Simulation summary

Formula	Symmetry	System	Method	Remark	Atomic volume [Å^3/atom]	experiment
ScInAlN3	P3m1	at 4 GPa	r2SCAN meta-GGA	-	10.6	-
Y2AgSn intermetallic	Amm2	-	HSE06 hybrid DFT	-	26.8	-
cobalt nickel silicide Co2NiSi3	C2/m	-	HSE06 hybrid DFT	-	10.8	-
copper zirconium selenide Cu2ZrSe3	C2/m	-	HSE06 hybrid DFT	-	21.5	-
Co7Cu	Fm-3m	-	DFT-LDA	-	10.1	-
ordered Hg0.4Zn0.6Se0.8Te0.2	R3m	P = 8 GPa	Stillinger-Weber (force field)	-	23.5	-
ordered Sn0.5Ge0.5Se0.5Te0.5	R3m	(0001) plane strained biaxially by +1.5%	DFT (PBEsol)	-	26.7	-
tungsten molybdenum silicide W2MoSi6	C222	-	DFT-LDA	-	13.1	-
low-pressure magnesium boron nitride	-	(0001) plane strained biaxially by +0.75%	HSE06 hybrid DFT	-	12.5	unstrained Mg3BN3 (P63/mmc): volume 12.46 Å³/atom (diffraction)
Ta3Mg intermetallic	P4/mmm	-	PET-OMAD-S (machine-learned potential)	-	18.2	-
lithium silver gold selenide Li4AgAu3Se4	C2/m	-	r2SCAN meta-GGA	doubtful: it relaxed to a cell whose proportions differ from the given one's by over 8%	21.9	-
barium silver indium germanide BaAgIn2Ge	Imm2	-	HSE06 hybrid DFT	-	26.4	-
BaZnCd3 intermetallic	I4mm	-	DFT-LDA	-	24.5	-
calcium magnesium oxide Ca2MgO3	Immm	P = 3 GPa	r2SCAN+D4	-	12.0	-
Ti3Ag intermetallic	Pm-3n	(001) plane strained biaxially by -1%	r2SCAN+SOC	-	16.5	unstrained Ti3Ag (P4/mmm): volume 17.31 Å³/atom (diffraction)
TiAl2 intermetallic	Cmmm	(100) plane strained biaxially by -3%	HSE06 hybrid DFT	-	15.0	unstrained TiAl2 (Cmmm): volume 16.09 Å³/atom (diffraction)